First-principles data

crystal, space group, system, method, remark, result, experiment
Ta2B, I4/mcm, -, PET-OMat-S (machine-learned potential), -, volume 13.8 A^3/atom, volume = 13.56 Å³/atom (diffraction)
C2N2TaW3, "Cm, #8", -0.8% [001] uniaxial strain, PET-MAD-S 1.6 (machine-learned potential), -, volume 10.5 A^3/atom, -
trirutile CuO6Ta2, -, -4.5% [110] uniaxial strain, DFT (r2SCAN), -, magnetization M 0.11 μ_B/atom, -
rhombohedral Bi, "R-3m, #166", -, DFT (r2SCAN), -, volume 36.7 A^3/atom, "volume = 35.07 Å³/atom (78 K, diffraction)"
CuGe4Se3Te2, "I4mm, #107", -, DFT (PBEsol), -, calculated electronic band gap 0.00 eV, -
Fe2HfPd9, "P4/mmm, #123", (110)-plane biaxial strain: +2%, DFT (PBEsol), -, volume 14.9 A^3/atom, -
CuAl2-type BCr2, -, +1% [001] uniaxial strain, SevenNet-0 (machine-learned potential), -, volume 9.4 A^3/atom, unstrained BCr2 (I4/mcm): volume = 9.67 Å³/atom (diffraction)
Al2NbO8Ta, "Cm, #8", -, DFT (LDA), doubtful: it includes the strain energy of another functional's geometry, ΔH_f -3.24 eV per atom, -
MoSe8Ta3, "Imm2, #44", -, rev-vdW-DF2, -, volume 21.7 A^3/atom, -
ordered Al0.5Ga0.5N, "P21/m, #11", -, rev-vdW-DF2, -, calculated electronic band gap 0.00 eV, -
In3VO4, Imm2, -, hybrid DFT (HSE06), -, calculated electronic band gap 1.45 eV, -
AsCZr6, "R-3, #148", -, DFT (PBEsol), -, ΔH_f -0.42 eV per atom, -